Relaxed structures from a DFT study of C on O's site in HfSiO4 (I41/amd)

They can include metastable forms and reference structures, such as a clean host or a free molecule. Learned potentials proposed many of the starting structures, and made any amorphous part.

A periodic cell (CHf42O167Si42, charge +1, atomic moments summing to 0.6 μB), relaxed in r2SCAN with forces of up to 0.26 eV/Å left:
252
Lattice="-13.1625 0 5.9708 -6.5812 -13.1625 0 3.2906 3.2906 14.927" pbc="T T T"
O -4.522 -8.247 0.335
Si -3.284 -4.934 0.747
O -6.606 -10.488 1.124
C -0.411 -0.014 1.699
O -9.872 -12.723 1.831
O -3.295 -6.152 1.825
O -3.268 -3.712 1.828
Si -6.578 -4.944 2.237
Hf -3.347 -1.621 2.223
Si -6.682 -11.514 2.383
O -5.379 -8.263 2.647
O -5.36 -1.641 2.649
O -1.053 -1.119 2.581
O -7.794 -8.266 2.657
O -11.965 -11.51 3.324
O -7.794 -4.936 3.315
O -5.357 -4.923 3.311
O -5.394 -11.451 3.372
O -7.851 -11.301 3.475
Si -6.582 -8.221 3.746
Hf -9.865 -4.937 3.726
Hf -3.29 -4.937 3.727
Si -6.583 -1.641 3.729
Hf -9.909 -11.485 3.773
O -9.871 -7.002 4.148
O -3.306 -7.006 4.141
O -9.847 -2.863 4.13
O -3.191 -2.816 4.098
O -3.283 -0.408 4.138
O -9.912 -9.425 4.159
O -13.177 -9.455 4.812
O -13.17 -7.031 4.805
O -6.581 -6.984 4.798
O -6.571 -2.858 4.802
O -6.577 -0.425 4.804
O 0.103 -0.368 4.847
O -6.561 -9.397 4.87
Hf -13.19 -11.52 5.232
Si -9.884 -8.211 5.237
Hf -13.165 -4.993 5.199
Hf -6.582 -4.925 5.22
Si -9.825 -1.647 5.205
Si -3.258 -1.624 5.217
Hf -6.595 -11.455 5.3
O -15.278 -11.525 5.638
O -11.097 -4.927 5.64
O -8.658 -4.933 5.632
O -4.5 -4.901 5.622
O -2.074 -4.92 5.626
O -17.726 -11.58 5.652
O -11.113 -11.512 5.652
O -8.679 -11.523 5.7
O -15.25 -8.234 6.308
O -11.1 -8.219 6.313
O -8.664 -8.218 6.312
O -4.508 -8.213 6.312
O -11.049 -1.662 6.275
O -4.488 -1.655 6.281
O -8.624 -1.639 6.298
O -2.054 -1.603 6.307
Hf -13.08 -1.809 6.582
Si -16.495 -11.531 6.721
Si -9.907 -11.514 6.749
Hf -13.171 -8.249 6.721
Hf -6.586 -8.2 6.731
Si -9.872 -4.936 6.714
Si -3.288 -4.919 6.709
Hf -6.554 -1.644 6.714
O -13.185 -10.31 7.133
O -13.157 -6.184 7.123
O -6.576 -6.137 7.124
O -13.208 -3.767 7.14
O -6.575 -3.71 7.127
O -6.592 0.425 7.131
O -6.589 -10.284 7.166
O -0.007 0.445 7.163
O -16.484 -10.309 7.795
O -9.903 -10.294 7.82
O -9.877 -6.15 7.797
O -3.294 -6.137 7.784
O -9.857 -3.719 7.792
O -3.282 -3.704 7.791
O -9.91 0.419 7.806
O -3.328 0.431 7.823
Si -13.182 -11.524 8.217
Si -6.593 -11.505 8.242
Hf -16.455 -8.233 8.21
Hf -9.881 -8.222 8.22
Hf -3.294 -8.215 8.197
Si -13.165 -4.987 8.215
Si -6.577 -4.925 8.21
Hf -9.82 -1.654 8.209
Hf -3.28 -1.636 8.216
O -14.387 -8.232 8.625
O -11.955 -8.232 8.628
O -7.804 -8.216 8.63
O -5.369 -8.216 8.629
O -11.874 -1.741 8.624
O -7.773 -1.643 8.624
O -5.349 -1.644 8.619
O -1.208 -1.641 8.627
O -14.4 -11.523 9.292
O -11.967 -11.515 9.298
O -14.381 -4.971 9.287
O -11.946 -4.939 9.286
O -7.793 -4.934 9.289
O -5.361 -4.927 9.288
O -1.23 1.653 9.312
O 1.211 1.654 9.308
Hf -16.472 -11.512 9.715
Hf -9.89 -11.512 9.719
Si -13.171 -8.226 9.707
Si -6.587 -8.222 9.708
Hf -9.862 -4.935 9.7
Hf -3.289 -4.922 9.691
Si -6.559 -1.645 9.707
Si 0.008 -1.642 9.708
Si -13.033 -1.548 9.721
O -16.456 -9.437 10.116
O -9.878 -9.438 10.125
O -9.878 -7.005 10.12
O -3.293 -6.995 10.096
O -9.83 -2.865 10.119
O -3.284 -2.856 10.115
O -9.876 -0.431 10.12
O -3.284 -0.426 10.127
O -13.249 -2.813 10.703
O -13.171 -9.438 10.789
O -6.59 -9.438 10.792
O -13.167 -7.003 10.781
O -6.585 -7.008 10.789
O -6.569 -2.861 10.785
O -6.569 -0.429 10.785
O 0.007 -0.428 10.788
Hf -13.171 -11.515 11.197
Si -16.46 -8.22 11.195
Si -9.88 -8.221 11.2
Si -3.296 -8.214 11.162
Hf -13.165 -4.93 11.18
Hf -6.581 -4.934 11.198
Si -9.856 -1.649 11.198
Si -3.285 -1.645 11.201
Hf -0.009 1.646 11.208
O -17.671 -11.498 11.629
O -15.241 -11.518 11.611
O -11.09 -4.916 11.6
O -8.653 -4.943 11.608
O -4.506 -4.932 11.608
O -2.074 -4.934 11.605
O -4.512 1.648 11.612
O -2.078 1.651 11.621
O 2.075 1.671 11.606
O -15.242 -8.218 12.272
O -11.093 -8.22 12.28
O -8.663 -8.226 12.281
O -4.508 -8.212 12.254
O -11.087 -1.669 12.265
O -4.5 -1.651 12.282
O -2.07 -1.652 12.283
O -8.648 -1.637 12.284
Si -16.45 -11.513 12.696
Hf -13.167 -8.219 12.687
Hf -6.602 -8.231 12.687
Si -9.874 -4.933 12.683
Si -3.29 -4.921 12.683
Hf 0 -1.656 12.69
Hf -13.155 -1.62 12.705
Hf -6.574 -1.646 12.691
Si -3.297 1.648 12.693
O -13.167 -10.296 13.101
O -6.565 -10.31 13.118
O -6.573 -6.16 13.108
O -13.166 -6.135 13.088
O -13.162 -3.702 13.071
O -6.575 -3.724 13.104
O -6.582 0.428 13.098
O -0.001 0.42 13.102
O -16.45 -10.297 13.774
O -9.88 -10.3 13.775
O -9.878 -6.149 13.764
O -3.293 -6.148 13.764
O -9.867 -3.718 13.765
O -3.288 -3.727 13.782
O -9.876 0.43 13.773
O -3.293 0.43 13.772
Hf -3.313 -8.192 14.089
Hf -9.879 -8.222 14.184
Si -13.163 -4.917 14.165
Si -6.578 -4.94 14.184
Hf -9.862 -1.648 14.181
Hf -3.287 -1.65 14.182
Si -6.586 1.647 14.174
Si 0.013 1.627 14.19
O -5.357 -8.255 14.59
O -14.384 -8.216 14.586
O -11.95 -8.221 14.591
O -7.795 -8.223 14.594
O -11.941 -1.641 14.593
O -7.793 -1.65 14.595
O -5.359 -1.648 14.595
O -1.212 -1.64 14.599
O -14.378 -4.917 15.248
O -11.948 -4.92 15.248
O -5.358 -4.952 15.265
O -7.794 -4.935 15.264
O -7.798 1.643 15.257
O -5.37 1.644 15.257
O 1.218 1.567 15.283
O -1.214 1.654 15.268
Si -13.169 -8.22 15.667
Si -6.579 -8.219 15.674
Hf -3.295 -4.952 15.689
Hf -9.875 -4.937 15.664
Si -6.576 -1.65 15.672
Hf -9.872 1.648 15.665
Hf -3.306 1.643 15.661
O -16.455 -9.438 16.073
O -9.875 -9.445 16.089
O -9.88 -7.012 16.083
O -9.871 -2.864 16.077
O -3.288 -2.883 16.094
O -9.869 -0.426 16.094
O -3.287 -0.438 16.082
O -13.17 -9.438 16.746
O -13.169 -7.006 16.749
O -6.583 -7.005 16.754
O -13.16 -2.86 16.755
O -6.57 -2.867 16.752
O -6.583 -0.432 16.75
Si -9.884 -8.226 17.165
Hf -13.165 -4.935 17.158
Hf -6.592 -4.936 17.172
Si -9.868 -1.653 17.161
Hf -6.575 1.644 17.152
O -11.097 -4.948 17.573
O -8.664 -4.943 17.575
O -4.498 1.645 17.567
O -8.646 1.671 17.566
O -15.25 -8.209 18.226
O -11.103 -8.228 18.245
O -11.084 -1.669 18.243
O -8.651 -1.672 18.241
Hf -13.164 -8.232 18.648
Si -9.863 1.663 18.632
Si -9.881 -4.956 18.651
O -13.182 -6.167 19.078
O -13.171 -3.73 19.073
O -6.56 2.86 19.057
O -9.853 0.4 19.666
O -9.855 2.862 19.75
Si -13.174 -4.947 20.153
O -11.941 -1.658 20.559

A periodic cell (CHf16O63Si16, charge +1, net moment 1 μB), relaxed in HSE06 with forces of up to 0.11 eV/Å left:
96
Lattice="6.5812 -6.5812 5.9708 6.5812 6.5812 5.9708 -6.5812 -6.5812 5.9708" pbc="T T T"
O 1.273 -1.76 2.647
O -1.045 -1.092 2.578
Si 0.13 -1.545 3.745
Hf 3.266 1.641 3.73
O 3.292 -0.445 4.143
O 3.347 -2.872 4.15
O -0.103 -2.8 4.725
O 0.111 -0.37 4.834
Hf -0.017 -4.911 5.202
Si 3.314 -1.658 5.22
O -4.542 -4.981 5.637
O 4.507 -4.981 5.635
O -2.107 -4.928 5.632
O 2.074 -4.914 5.63
O 4.504 1.627 5.626
O 2.084 1.677 5.655
O 2.089 -1.672 6.281
O 4.524 -1.657 6.303
Hf 6.665 4.763 6.583
Si -3.322 -4.946 6.712
Si 3.288 -4.931 6.71
Hf 6.596 -1.699 6.729
Hf 0.008 -1.613 6.709
Si 3.302 1.655 6.715
O -0.006 -6.12 7.103
O 6.564 -3.934 7.088
O -0.012 -3.698 7.104
O 6.588 0.37 7.134
O 6.522 2.79 7.129
C 6.151 -6.62 7.689
O -3.33 -6.157 7.791
O 3.288 -6.136 7.797
O -3.303 -3.731 7.784
O 3.29 -3.721 7.786
O 3.293 0.439 7.787
O 3.321 2.868 7.798
Hf -3.25 -8.238 8.207
Hf 3.248 -8.203 8.191
Si -0.017 -4.913 8.185
Hf 3.305 -1.648 8.195
Si 6.57 1.581 8.207
Si 6.48 -4.955 8.346
O -1.188 -8.213 8.617
O 1.227 -8.217 8.623
O 5.391 -1.698 8.62
O 7.796 -1.692 8.607
O -1.204 -1.616 8.614
O 1.223 -1.612 8.598
O -1.227 -4.948 9.264
O 1.192 -4.941 9.267
O 7.765 -4.88 9.327
O 5.361 1.614 9.282
O 7.778 1.646 9.283
O 5.321 -4.71 9.436
Si 0.011 -8.228 9.697
Hf 3.26 -4.913 9.729
Si 0.016 -1.628 9.67
Si 6.599 -1.639 9.702
Hf 3.298 1.642 9.692
Hf 9.849 1.633 9.702
O 3.382 -9.406 10.075
O 3.292 -7.003 10.111
O 9.886 -2.863 10.11
O 3.272 -2.843 10.11
O 3.323 -0.428 10.1
O 9.889 -0.448 10.128
O 0.022 -2.887 10.696
O 0.006 -9.449 10.767
O 0.013 -7.039 10.786
O 6.627 -2.804 10.825
O 0.03 -0.439 10.788
O 6.591 -0.403 10.751
Hf -0.023 -11.501 11.108
Si 3.314 -8.217 11.186
Hf -0.022 -4.988 11.163
Si 9.898 -1.664 11.2
Si 3.328 -1.633 11.177
Hf 6.574 -4.868 11.25
O 2.051 -4.928 11.614
O 4.482 -4.957 11.66
O 2.084 -8.274 12.244
O 2.116 -1.644 12.248
O 4.512 -8.187 12.273
O 11.096 -1.727 12.292
O 4.528 -1.636 12.263
O 8.681 -1.623 12.281
Si 3.258 -4.948 12.704
Hf 6.594 -1.607 12.673
O 6.582 -6.126 13.112
O 6.577 -3.69 13.118
O 3.236 -6.159 13.78
O 3.276 -3.731 13.771
Hf 3.298 -8.238 14.178
Si 6.577 -4.913 14.172
O 5.364 -4.932 15.246
O 7.791 -4.905 15.244

A periodic cell (CHf16O63Si16, charge +1, net moment 1 μB), relaxed in DD-RSH-CAM with forces of up to 0.11 eV/Å left:
96
Lattice="6.5812 -6.5812 5.9708 6.5812 6.5812 5.9708 -6.5812 -6.5812 5.9708" pbc="T T T"
O -1.027 -1.105 2.581
O 1.28 -1.751 2.66
Si 0.137 -1.543 3.747
Hf 3.267 1.643 3.731
O 3.298 -0.45 4.146
O 3.345 -2.864 4.154
O -0.086 -2.792 4.729
O 0.109 -0.376 4.836
Hf -0.016 -4.913 5.204
Si 3.316 -1.656 5.221
O -4.535 -4.977 5.636
O 4.5 -4.977 5.633
O -2.114 -4.927 5.632
O 2.083 -4.917 5.631
O 4.501 1.631 5.629
O 2.093 1.675 5.658
O 2.099 -1.666 6.282
O 4.519 -1.656 6.302
Hf 6.661 4.758 6.575
Si -3.322 -4.945 6.711
Si 3.291 -4.931 6.709
Hf 6.595 -1.691 6.731
Hf 0.008 -1.616 6.707
Si 3.305 1.656 6.716
O -0.007 -6.115 7.105
O 6.562 -3.951 7.095
O -0.01 -3.708 7.105
O 6.585 0.378 7.136
O 6.533 2.784 7.13
C 6.158 -6.628 7.697
O -3.33 -6.149 7.788
O 3.29 -6.132 7.792
O -3.306 -3.737 7.782
O 3.293 -3.728 7.783
O 3.298 0.447 7.788
O 3.319 2.862 7.797
Hf -3.252 -8.238 8.209
Hf 3.237 -8.201 8.188
Si -0.016 -4.915 8.185
Hf 3.304 -1.648 8.194
Si 6.572 1.583 8.208
Si 6.482 -4.958 8.353
O -1.184 -8.217 8.619
O 1.217 -8.216 8.624
O 5.397 -1.693 8.62
O 7.788 -1.688 8.61
O -1.198 -1.619 8.611
O 1.215 -1.615 8.597
O -1.219 -4.947 9.263
O 1.185 -4.942 9.265
O 7.758 -4.879 9.334
O 5.37 1.621 9.28
O 7.772 1.64 9.283
O 5.327 -4.723 9.438
Si 0.009 -8.228 9.697
Hf 3.261 -4.912 9.731
Si 0.013 -1.627 9.666
Si 6.597 -1.638 9.702
Hf 3.3 1.642 9.691
Hf 9.85 1.634 9.703
O 3.37 -9.399 10.076
O 3.291 -7.009 10.11
O 9.882 -2.857 10.111
O 3.276 -2.837 10.109
O 9.888 -0.455 10.128
O 3.318 -0.435 10.102
O 0.018 -2.879 10.691
O 0.008 -9.44 10.768
O 0.01 -7.043 10.783
O 6.62 -2.798 10.822
O 0.027 -0.444 10.779
O 6.588 -0.41 10.751
Hf -0.021 -11.496 11.102
Si 3.311 -8.216 11.184
Hf -0.02 -4.989 11.16
Si 9.894 -1.664 11.199
Si 3.325 -1.634 11.176
Hf 6.576 -4.869 11.252
O 2.058 -4.929 11.615
O 4.474 -4.951 11.662
O 2.09 -8.266 12.244
O 2.117 -1.653 12.243
O 4.505 -8.192 12.267
O 11.084 -1.727 12.289
O 4.517 -1.635 12.261
O 8.682 -1.624 12.278
Si 3.259 -4.946 12.705
Hf 6.587 -1.607 12.67
O 6.581 -6.119 13.113
O 6.579 -3.698 13.117
O 3.241 -6.152 13.778
O 3.274 -3.738 13.773
Hf 3.297 -8.237 14.177
Si 6.578 -4.913 14.171
O 5.372 -4.927 15.244
O 7.785 -4.905 15.242

A periodic cell (CHf16O63Si16, charge +3, atomic moments summing to 0.6 μB), relaxed in r2SCAN with forces of up to 0.40 eV/Å left:
96
Lattice="6.5812 -6.5812 5.9708 6.5812 6.5812 5.9708 -6.5812 -6.5812 5.9708" pbc="T T T"
O -1.214 -1.612 2.614
O 1.204 -1.573 2.633
Si -0.013 -1.646 3.71
Hf 3.452 1.506 3.929
O 3.217 -2.896 4.119
O 3.344 -0.498 4.175
O -0.01 -2.873 4.782
O -0.044 -0.469 4.828
Hf -0.03 -4.915 5.234
Si 3.256 -1.72 5.232
O -4.599 -5.008 5.599
O 2.025 -4.961 5.614
O 4.452 -4.922 5.56
O -2.151 -4.834 5.729
O 4.586 1.614 5.716
O 2.138 1.597 5.771
O 2.048 -1.652 6.309
O 4.483 -1.697 6.293
Hf 6.496 -1.44 6.63
Si -3.432 -5.001 6.722
Si 3.256 -4.945 6.676
Hf -0.002 -1.661 6.708
Hf 6.559 4.982 6.738
Si 3.362 1.633 6.809
O -0.019 -6.133 7.148
O 6.469 -5.791 7.087
O 0.019 -3.706 7.111
O 6.629 0.497 7.139
O 6.591 2.924 7.147
O 3.237 -6.17 7.745
O -3.217 -6.147 7.836
O 3.267 -3.723 7.756
O 3.365 2.867 7.849
C 6.205 -4.745 7.92
O 3.341 0.412 7.863
Hf -3.303 -8.245 8.201
Hf 3.293 -8.226 8.208
Si 0.033 -4.9 8.209
Hf 3.241 -1.648 8.221
Si 6.567 1.714 8.233
O 7.723 -1.965 8.515
O 5.352 -1.532 8.543
O -1.232 -1.667 8.629
O 1.193 -1.622 8.63
O -1.218 -8.273 8.66
O 1.204 -8.229 8.667
Si 7.673 -3.766 8.665
O 5.399 -4.986 8.969
O 1.247 -4.913 9.287
O -1.183 -4.836 9.284
O 5.367 1.638 9.336
O 7.786 1.629 9.29
O 8.026 -5.102 9.519
Hf 3.339 -4.941 9.614
Si -0.011 -8.238 9.747
Si 6.481 -1.652 9.665
Si -0.01 -1.632 9.713
Hf 9.842 1.647 9.67
Hf 3.271 1.656 9.733
O 3.244 -9.43 10.129
O 3.332 -6.999 10.092
O 3.327 -2.854 10.086
O 9.828 -2.905 10.071
O 9.784 -0.473 10.058
O 3.303 -0.421 10.147
O 6.733 -3.161 10.23
O -0.051 -6.961 10.765
O 0.017 -2.827 10.808
O 6.593 -0.562 10.813
O -0.035 -0.418 10.8
O -0.008 -9.415 10.901
Hf -0.071 -11.538 11.067
Si 3.258 -8.203 11.185
Hf 6.669 -5.064 11.214
Hf 0.091 -4.854 11.192
Si 3.307 -1.654 11.2
Si 9.829 -1.685 11.172
O 4.568 -4.933 11.509
O 2.119 -4.92 11.579
O 11.065 -1.637 12.236
O 4.466 -8.287 12.299
O 2.034 -8.121 12.261
O 4.554 -1.697 12.256
O 8.614 -1.715 12.263
O 2.085 -1.617 12.285
Si 3.36 -4.915 12.622
Hf 6.587 -1.589 12.815
O 6.586 -3.701 12.989
O 6.567 -6.16 13.095
O 3.328 -6.139 13.72
O 3.317 -3.72 13.726
O 2.661 -10.332 13.754
Hf 3.354 -8.138 14.136
Si 6.579 -4.894 14.114
O 5.354 -4.902 15.193
O 7.782 -4.886 15.206

A periodic cell (CHf16O63Si16, charge +3, atomic moments summing to 0.6 μB), relaxed in r2SCAN with forces of up to 0.40 eV/Å left:
96
Lattice="6.5812 -6.5812 5.9708 6.5812 6.5812 5.9708 -6.5812 -6.5812 5.9708" pbc="T T T"
O -1.143 -1.326 2.544
O 1.23 -1.759 2.573
Hf 3.243 1.651 3.643
Si 0.1 -1.639 3.695
O 3.254 -0.437 4.116
O 3.278 -2.869 4.176
O -0.013 -2.729 4.842
Hf 0.03 -4.956 5.234
Si 3.275 -1.636 5.229
O 2.013 1.643 5.537
O -4.451 -4.949 5.56
O -2.025 -4.91 5.614
O 4.599 -4.862 5.598
O 4.462 1.629 5.608
O 2.151 -5.039 5.729
O 4.496 -1.673 6.314
O 2.028 -1.593 6.285
Hf 6.666 4.731 6.63
Si -3.256 -4.926 6.676
Si 3.432 -4.871 6.722
Hf 6.603 -1.692 6.738
Si 3.221 1.624 6.651
Hf -0.006 -1.701 6.845
O -0.018 -6.165 7.111
O 6.694 -4.081 7.087
O 0.021 -3.738 7.149
O 6.573 0.367 7.147
O 6.533 2.794 7.14
O -3.237 -3.702 7.746
O 3.253 2.848 7.749
O -3.267 -6.149 7.755
O 3.92 -6.12 7.783
O 3.216 -3.725 7.837
O 3.265 0.43 7.755
C 6.957 -5.127 7.92
Hf 3.227 -8.315 8.165
Hf -3.241 -8.224 8.221
Si -0.033 -4.971 8.209
Hf 3.303 -1.626 8.201
Si 6.595 1.577 8.234
O -1.193 -8.249 8.629
O 1.232 -8.204 8.63
O 5.378 -1.717 8.603
O 7.796 -1.678 8.584
Si 5.49 -6.105 8.665
O -1.204 -1.643 8.667
O 1.218 -1.597 8.66
O 7.764 -4.886 8.969
O -1.246 -4.959 9.287
O 1.183 -5.037 9.285
O 5.377 1.661 9.29
O 7.796 1.653 9.336
O 5.137 -4.769 9.52
Si 0.01 -8.24 9.713
Si 0.011 -1.634 9.747
Si 6.594 -1.644 9.68
Hf 3.321 1.644 9.671
Hf 9.892 1.635 9.733
Hf 3.129 -4.796 9.9
O 3.378 -9.399 10.057
O 3.334 -6.967 10.071
O 9.831 -2.873 10.092
O 3.237 -2.793 10.145
O 3.365 -0.394 10.089
O 9.918 -0.441 10.129
O 6.429 -6.711 10.231
O 0.034 -9.455 10.799
O -0.017 -7.045 10.808
O 0.051 -2.911 10.764
O 6.625 -2.822 10.798
O 6.591 -0.417 10.753
O 0.006 -0.458 10.902
Hf 0.07 -11.497 11.066
Si 3.333 -8.188 11.172
Hf -0.091 -5.018 11.192
Hf 6.494 -4.808 11.215
Si 9.904 -1.669 11.185
Si 3.325 -1.571 11.202
O 1.995 -4.905 11.686
O 4.443 -4.889 11.742
O 2.097 -8.236 12.236
O 4.549 -8.158 12.263
O 11.128 -1.751 12.261
O 2.098 -1.594 12.264
O 4.533 -1.64 12.279
O 8.696 -1.585 12.299
Hf 6.584 -1.629 12.679
Si 3.218 -4.925 12.78
O 6.578 -6.17 12.988
O 6.596 -3.711 13.095
O 3.215 -6.159 13.819
O 3.239 -3.704 13.834
Si 6.584 -4.978 14.114
Hf 3.288 -8.227 14.179
O 5.381 -4.986 15.206
O 7.809 -4.969 15.193
